Computed values

Q: What does r2SCAN+D3(BJ) give for C10H8N2S (P-1) (at 1.5 GPa)?
A: The average electron effective mass is 2.39 mₑ.

Q: What does HSE06 hybrid DFT give for cubic HfMnF₆ (Fm-3m) (ferromagnetic alignment)?
A: The theoretical band-gap energy is 6.01 eV.

Q: What does GGA-PBEsol give for orthorhombic CuFeNiCo (Pmm2) ((001) biaxial strain, ε = +1.5%)?
A: The lattice constant a is 2.496 Å, the b is 8.165 Å, the cell parameter along the c axis is 4.320 Å, the D_calc is 8.941 g cm⁻³, the average nearest-neighbour interatomic distance is 2.476 Å and the shortest Cu–X distance (X in the first shell) is 2.471 Å.

Q: What does WC give for tetragonal ZnLiKTe₂ (I-4m2)?
A: The B0 is 24 GPa.

Q: What does rVV10 give for monoclinic C₆H₁₄N₂ (P2₁/c) ((001) biaxial strain, ε = +0.75%)?
A: The cell volume per atom is 7.5 Å³ per atom.
Measurements on unstrained C6H14N2 (P21/c) find a volume of 8.56 Å³/atom (170 K, diffraction).

Q: What does r2SCAN meta-GGA give for tetragonal PdCaBN (P4/nmm) ((110) biaxial strain, ε = +1%)?
A: The εzz (z normal to the (110) plane) is -0.475 %.

Task: estimate the PET-OMat-S (machine-learned potential) result for Zr3Ir2PdAl3 (P-62m).
Answer: Hill-averaged shear modulus GH 50.40 GPa, VRH Young's modulus 135.6 GPa, elastic tensor component C11 220.7 GPa, elastic tensor component C12 95.47 GPa, elastic tensor component C13 136.2 GPa and elastic tensor component C33 151.4 GPa

Q: What does PBEsol+DMFT give for trigonal NbTaZr (P3m1) ((0001) biaxial strain, ε = -3.6%)?
A: The max. long-lived d moment (PM state) is 0.152 μ_B, the max. instantaneous d moment is 1.743 μ_B and the quasiparticle mass enhancement is 1.058.

Q: What does MS0 give for tetragonal Al₂Ag₂TaGe (I4/mmm) (in the TaNi₂Al₂Ge lattice)?
A: The density of states within about 0.4 eV of the Fermi energy is 0.452 states/eV per atom.

Q: What does HSE06 hybrid DFT give for monoclinic TiSTe (P2/m) (remark: doubtful: it includes the strain energy of another functional's geometry)?
A: The E_f is -1.14 eV atom⁻¹.

Q: What does r2SCAN meta-GGA give for orthorhombic NiTaB (Cmcm) (under 8 GPa)?
A: The density of states within about 0.2 eV of the Fermi energy is 0.316 states/eV per atom.

Q: What does HSE06 hybrid DFT give for tetragonal In₄GeTe₃ (I4/mmm)?
A: The theoretical band-gap energy is 0.00 eV.

Task: estimate the GGA-PBEsol result for trigonal Ni₂LaMgP₂ (P-3m1).
Answer: elastic tensor component C33 139.7 GPa, elastic tensor component C44 70.54 GPa, ν (Hill average) 0.284, vL (polycrystal) 5.849 km/s, aggregate shear-wave velocity VS 3.215 km/s and θD from elastic constants 427.1 K

Task: estimate the r2SCAN meta-GGA result for trigonal ordered LiTaSe₀.₅Te₁.₅ (P3m1).
Answer: E_f -0.76 eV atom⁻¹

Task: estimate the LAK result for SnGePb4 (P-3m1) (at 2 GPa).
Answer: density of states within about 0.4 eV of the Fermi energy 0.219 states/eV per atom

Task: estimate the PBEsol+SOC result for Heusler MnCo2Si (Fm-3m) (+2.4% biaxial strain in the (001) plane).
Answer: density of states within about 0.2 eV of the Fermi energy 0.313 states/eV per atom, maximum site-projected spin moment 2.956 μ_B and maximum on-site orbital magnetic moment (absolute value) 0.028 μ_B
Experiment gives unstrained MnCo2Si (Heusler, Fm-3m) an ordered moment of 3.57 μB (for Mn).